First-principles data

Formula; Symmetry; System; Theory; Result; experiment
cementite-type tricobalt carbide; -; (001) facet; r2SCAN; workfunction 4.79 eV; -
TiMnPt2; I4/mmm; (102) facet; r2SCAN; E_surf 2.02 J m-2; -
La4Ni3Ge; Amm2; -; r2SCAN; E_form -0.41 eV atom⁻¹; -
CaPb2Sb2; R-3m; -; r2SCAN; E_form -0.52 eV atom⁻¹; -
Sm2Ir3Ge5; Ibam; (121) facet; r2SCAN; workfunction 3.46 eV; -
InGeSe; R-3m; -; optB86b-vdW; net magnetization 0.00 μ_B/atom; -
Sr5CaO6; C2/m; -; r2SCAN; "elastic shear modulus 62 GPa; tensile modulus 153 GPa"; -
Li2B2Se5; C2/c; -; HSE06+D3; volume per atom 17.3 A^3/atom; volume = 18.25 Å³/atom (diffraction)